CsCu2I3 [Cmcm]; optB88-vdW; volume: 34.8 Å³ per atom [measured: volume 34.94 Å³/atom (diffraction)]